Calculated properties

When a (1 0 0) slab of CeCo2Si2 (space group I4/mmm, tetragonal) (7.8 Å film) is calculated with PBEsol, the work function is 4.2 eV. When the (001) surface of fcc Fe (space group Fm-3m) (3.5 Å film) is calculated with PBE (remark: not the ground state), the surface energy is 2.2 J/m2. Experimentally, Fe (γ, Fm-3m) has a mean surface energy of 2.15 J/m² (high temperature, near melting point). When the (001) surface of SrHfO3 (space group Pnma) (8.6 Å film) is calculated with PBEsol, the ionization energy is 5.8 eV. When a (11-20) slab of LaY3O6 (space group P3m1, trigonal) (7.4 Å film) is calculated with r2SCAN, the surface energy is 1.3 J/m2. We ran r2SCAN on the (010) surface of V2HfTa2C5 (space group Immm) (4.4 Å film) (remark: doubtful: it includes the strain energy of another functional's geometry) and found that its surface energy is 1.6 J/m2. We ran PBEsol+D3 on a (0 1 0) slab of LiInF4 (space group Pbcn, orthorhombic) (11.7 Å film) and found that its electron affinity is 6.2 eV. When Au (space group Fm-3m) is calculated with SevenNet-l3i5 (machine-learned potential), the volume is 18 Å³/atom. In the lab, Au (Fm-3m) shows a volume of 16.88 Å³/atom (293 K, diffraction). We ran PBE on a neutral Ge antisite on the As site in a sheet of GeAsSe (24-atom cell) and found that its electron affinity is 4.9 eV. We ran optB88-vdW on neutral interstitial O in SnSb2Te4 (space group R-3m, rhombohedral) (28-atom cell) and found that its calculated widest gap near the Fermi level is 0.348 eV and its calculated gap between filled and empty levels is 0.348 eV. We ran LDA on a (11-20) slab of ZrVC2 (space group R-3m, rhombohedral) (7.8 Å film) and found that its density of states within about 0.2 eV of the Fermi level is 0.376 states/eV per atom. When a (10-10) slab of 2H-ZnS (13.1 Å film) is calculated with Stillinger-Weber (force field), the surface energy is 1.0 J/m2. When TaSbO4F2 (space group I-42m, tetragonal) is calculated with LDA (remark: doubtful), the hole mass (harmonic mean over directions) is 4.059 m_e. We ran PBE on a slab cut parallel to the (11-20) plane of Al4C2Si (about 7 Å thick (on the ordered crystal's own axes), with Ge for the outermost Si) and found that its mean distance to the nearest neighbour is 2.040 Å, its height between the outermost atoms is 6.606 Å and its distance from a replaced site to the nearest atom of the rest of the film is 2.472 Å. We ran PBEsol+D3(BJ) on a Se substitutional on Cl (site 2 of 3) in Cs6Cl5Br (space group Cmmm, orthorhombic) (10% Se) and found that its net spin moment of the cell is 1 μB and its largest spin moment on one atom is 0.762 μB. We ran HSEsol on a (0001) slab of 4H-Ge (space group P6_3/mmc, hexagonal) (20.0 Å film, hydrogen-capped) and found that its calculated band gap is 0.6 eV. We ran PBE on a (10-10) slab of InN (9.2 Å film) (remark: doubtful: it includes the strain energy of another functional's geometry) and found that its surface energy is 1.3 J/m2.